First-principles data

| compound | symmetry | case | observed | functional | remark | volume [Å³/atom] |
|---|---|---|---|---|---|---|
| D022 NbAl3 | - | - | - | GGA-PBE | - | 16.0 |
| zinc-blende CdS | F-43m, cubic | under biaxial strain of +0.75% in the (110) plane | unstrained CdS (F-43m): volume 24.81 Å³/atom (diffraction) | GGA-PBEsol | - | 24.9 |
| cubic Sr4SO3 | Pm-3m, cubic | - | - | GGA-PBE | - | 20.7 |
| HfTi2C3 | P-3m1 | - | - | GGA-PBEsol | - | 10.7 |
| trigonal TiTa2C3 | P-3m1, trigonal | - | - | GGA-PBEsol | - | 10.6 |
| tetragonal ordered Ge0.5Si0.5C | P-4m2, tetragonal | under biaxial strain of +2% in the (100) plane | - | GGA-PBE | - | 11.8 |
| rhombohedral Sb | R-3m, rhombohedral | +0.5% axial strain in the [1-100] direction | unstrained Sb (R-3m): volume 30.21 Å³/atom (299 K, diffraction) | MACE-MPA-0 (machine-learned potential) | doubtful: it relaxed to a cell whose proportions differ from the given one's by over 8% | 32.4 |
| cubic CuAl | Pm-3m, cubic | - | CuAl (C2/m): volume 14.03 Å³/atom (diffraction) | GGA-PBEsol | - | 12.9 |
| rock-salt RbI | - | - | volume 49.21 Å³/atom (diffraction) | DFT-LDA | - | 44.8 |
| cubic RhCuAl2 | Fm-3m, cubic | - | - | WC | - | 13.1 |
| rhombohedral ZnCu | R-3m, rhombohedral | - | ZnCu (Pm-3m): volume 12.77 Å³/atom (diffraction) | PET-OMAD-S (machine-learned potential) | - | 12.3 |
| 6H-SiC | P63mc, hexagonal | under biaxial strain of +0.8% in the (11-20) plane | unstrained SiC (6-layer polytype, P63mc): volume 10.36 Å³/atom (diffraction) | GFN1-xTB (tight binding) | - | 11.4 |
| L12 LaTl3 | Pm-3m | - | - | DFT-LDA | - | 26.4 |
| hexagonal Sc2Al | P63/mmc, hexagonal | - | - | vdW-DF-cx | - | 20.9 |
| rock-salt ScP | Fm-3m, cubic | - | volume 18.74 Å³/atom (diffraction) | GGA-PBEsol | - | 18.1 |
| GaSb | - | - | - | r²SCAN | - | 28.9 |